DFT results

VTaO$_5$ (P2$_1$/m), -1% (100) biaxial strain / PET-OMAD-S (machine-learned potential) / mean atomic volume 13 Å³ per atom; vs experiment: unstrained VTaO5 (Pnma): volume = 16.19 Å³/atom (diffraction)
FeMn (P4/mmm), +1.6% [001] uniaxial strain / PBEsol (remark: doubtful) / strain averaged over the two transverse directions -0.531 %
TiSi$_3$C$_4$ (R3m) / RPBE / E$_{form}$ -0.2 eV/atom
Al$_8$Se$_5$S$_3$ (Pm) / LDA (remark: doubtful: it includes the strain energy of another functional's geometry) / E$_{form}$ -0.8 eV/atom
cubic BiRb$_3$ (Fm-3m), uniaxial strain ∥ [111]: +1.5%, transverse dimensions constant / PBE / strain energy E$_s$ 0.683 meV/atom / applied uniaxial stress (σ > 0 for tension) 0.298 GPa
GeS, freestanding sheet, +1.6% in-plane uniaxial strain perpendicular to the shortest lattice vector, other dimensions fixed / PBEsol / m$_e$* 0.19 m0
MoPI (P-6m2), at p = 1.5 GPa / SCAN / average DOS within approximately ±0.2 eV of the Fermi level 0.742 states/eV per atom
NbBiLi$_2$O$_6$ (R-3) / PBE / density ρ 5.910 g/cm^3 / average nearest-neighbour interatomic distance 1.987 angstrom / a-axis lattice constant 5.266 angstrom / lattice parameter c 14.45 angstrom / Bi-site bond length averaged over the 6 nearest neighbours 2.133 angstrom
CaBaF$_4$ (P4/mmm), +2% (001) biaxial strain / HSE06@PBE / calculated bandgap 8.3 eV
GaInZn$_2$O$_5$ (P6$_3$/mmc), (0001) in-plane biaxial strain of +3%, no out-of-plane cell relaxation / PET-OMat-S (machine-learned potential) / strain energy E$_s$ 20.82 meV/atom / average in-plane stress (σ$_{xx}$ + σ$_{yy}$)/2 (tensile > 0) 8.414 GPa
fluorite-type CoSi$_2$ (Fm-3m), (001) in-plane biaxial strain of -4.5%, no out-of-plane cell relaxation / PBEsol (remark: without LO-TO splitting) / highest phonon wavenumber at q = 0 (without LO–TO splitting) 424 cm^-1
Sn$_2$Al$_2$FeMn (P-4m2), -3.6% (001) biaxial strain / AM05 / net spin moment 0.4 Bohr magnetons per atom
Sn$_5$S$_2$SeTe$_2$ (I4mm) / PBE (remark: doubtful: the gap is so narrow that the bands may be inverted) / reciprocal of the direction-averaged inverse hole effective mass 0.199 m0
CuAuP (P4/nmm) / PBEsol / mean atomic volume 16 Å³ per atom
Cd3S2Se (P3m1) / PBEsol / calculated direct gap E$_g$,dir 0.480 eV
orthorhombic perovskite TaNaO$_3$ (Pnma), at p = 6 GPa / PBEsol / mean atomic volume 11 Å³ per atom; vs experiment: TaNaO3 (Pnma) at ambient pressure: volume = 12.54 Å³/atom (diffraction)
rock-salt GeSe (Fm-3m) / rVV10 / E$_{form}$ -0.3 eV/atom; vs experiment: GeSe (Pnma): formation enthalpy = -50.3 kJ/mol (298.15 K)
LaSbSc$_2$O$_6$ (R32), at p = 4 GPa / PBEsol / calculated direct gap E$_g$,dir 1.082 eV
MoTe$_2$, freestanding sheet / PBE / VBM depth below vacuum 4.9 eV
Fe3PtNi (P4mm) / PET-OMat-S (machine-learned potential) / elastic constant C$_{44}$ 95.45 GPa
monoclinic Na$_2$CO$_3$, +2.4% (100) biaxial strain / PBE / maximum distance from Na to its first-shell neighbors 2.792 angstrom / lattice strain Δd/d$_0$ of the (100) planes -1.458 %
Al$_2$LaNaGe$_2$ (Pmm2) / LDA / average DOS within approximately ±0.2 eV of the Fermi level 0.376 states/eV per atom
AlY$_6$N$_7$ (C2/m) / SevenNet-0 (machine-learned potential) / mean atomic volume 14 Å³ per atom
rock-salt CaS / GW (G0W0@PBE) / calculated direct gap E$_g$,dir 5.119 eV; vs experiment: smallest direct gap = 5.34 eV (NaCl structure, 2 K, at X)